Computed values

HgZn2Te3 (I-4m2)
functional: PET-OMat-S (machine-learned potential)
lowest q = 0 optical phonon frequency ν_opt (minus sign if imaginary): 30.22 cm⁻¹
Tr(κL)/3 at 300 K: 1.924 W/m·K
in-plane (⊥ c) lattice thermal conductivity at 300 K: 2.238 W/m·K
κl,avg (300 K, no isotope scattering): 1.948 W/m·K

antifluorite potassium telluride, [001] axis strained uniaxially by +1%
functional: WC
theoretical band gap Eg: 2.3 eV

MgAgAs-type LuPtSb
functional: DFT-PBEsol
a-axis lattice constant: 6.455 Å
theoretical density: 12.14 g/cm^3
average nearest-neighbor distance: 2.795 Å
average nearest-neighbor distance around Lu (CN = 4): 2.795 Å
observed: a = 6.457 Å (half-Heusler C1b)

MgZn2O3 (I-4m2), [001] axis strained uniaxially by +4.5%
functional: PBEsol on HSE06 bands + spin-orbit coupling
μn (directional avg., T = 300 K): 210.6 cm²/Vs
longitudinal electron mobility (parallel to stress, 300 K): 213.6 cm²/Vs
average electron mobility perpendicular to the stress at 300 K: 209.1 cm²/Vs

cubic double perovskite barium magnesium tungstate, 2.5 GPa
functional: HSE06@PBE
theoretical smallest valence-to-conduction band gap at the same k-point: 4.794 eV

MgTe (magnesium telluride) (Cmc21)
functional: vdW-DF-C09
average electron effective mass: 0.17 m_e

WNb2 (P-3m1)
functional: DFT-PBEsol
density of states within about 0.2 eV of the Fermi energy: 0.889 states/eV per atom
average vF: 5.034 10⁵ m/s
direction-averaged Drude plasma frequency: 7.851 eV
ħω_p,ab: 7.770 eV
c-axis Drude plasma frequency: 8.010 eV
bulk resistivity × MFP, directional mean: 5.875 10⁻¹⁶ Ω m²

Ga2AlAs3 (I-4m2), [100] axis strained uniaxially by +0.75%
functional: DFT-PBE
reciprocal of the direction-averaged inverse hole effective mass: 0.132 m_e

Cs2GeCl6 (Fm-3m)
functional: DFT-PBEsol
isotropic Poisson ratio (VRH): 0.272
longitudinal sound velocity vl (polycrystalline): 2.410 km s⁻¹
speed of sound (shear waves, polycrystal): 1.349 km s⁻¹
ΘD (elastic): 144.6 K

Ba2NCl (R-3m)
functional: HSE06@PBE
theoretical band gap Eg: 2.0 eV

Al2PAs (P-4m2), +1% (001) biaxial strain
functional: PET-MAD-S 1.6 (machine-learned potential)
strain energy: 1.516 meV per atom
average of the two in-plane principal stresses (tension taken as positive): 1.109 GPa

fluorite-type PtGa2
functional: RPBE
compression modulus: 99 GPa

BN (boron nitride) (P-6m2)
functional: rev-vdW-DF2
total energy per atom referenced to the wurtzite (B4) structure: -16.46 meV per atom

MgZnSe2 (P3m1)
functional: MS2
remark: without LO-TO splitting
highest Γ-point phonon frequency: 300 cm⁻¹

half-Heusler HfNiSn (F-43m)
functional: DFT-HSE06
theoretical smallest valence-to-conduction band gap at the same k-point: 1.462 eV

frankdicksonite (barium fluoride), 5 GPa
functional: DFT-PBEsol
average electron effective mass: 0.47 m_e

alpha-tin (Fd-3m), +2.4% (111) biaxial strain
functional: DFT-PBE
density of states within about 0.2 eV of the Fermi energy: 0.106 states/eV per atom
strain energy: 8.230 meV per atom
average of the two in-plane principal stresses (tension taken as positive): 1.684 GPa

delta-hafnium nitride
functional: SevenNet-l3i5 (machine-learned potential)
atomic volume: 12 A^3/atom
observed: volume 11.53 Å³/atom (diffraction)

rock-salt ZrN (Fm-3m), at 4 GPa
functional: DFT-r2SCAN
atomic volume: 12 A^3/atom
observed: ZrN (Fm-3m) at ambient pressure: volume 11.99 Å³/atom (diffraction)

Ge5Sn (I-4m2)
functional: DFT-PBE
theoretical band gap Eg: 0.0 eV

L12 ScPt3 (Pm-3m)
functional: DFT-PBEsol
EPC constant λ: 0.292
conduction-electron mean free path at 300 K: 9.187 nm

ZrTi2C3 (Immm)
functional: DFT-PBEsol
compression modulus: 250 GPa

K3BrO (Pm-3m)
functional: HSE06@PBE
theoretical band gap Eg: 2.4 eV

rock salt lanthanum phosphide
functional: DFT-r2SCAN
remark: doubtful: the gap is so narrow that the bands may be crossed or inverted
theoretical band gap Eg: 0.1 eV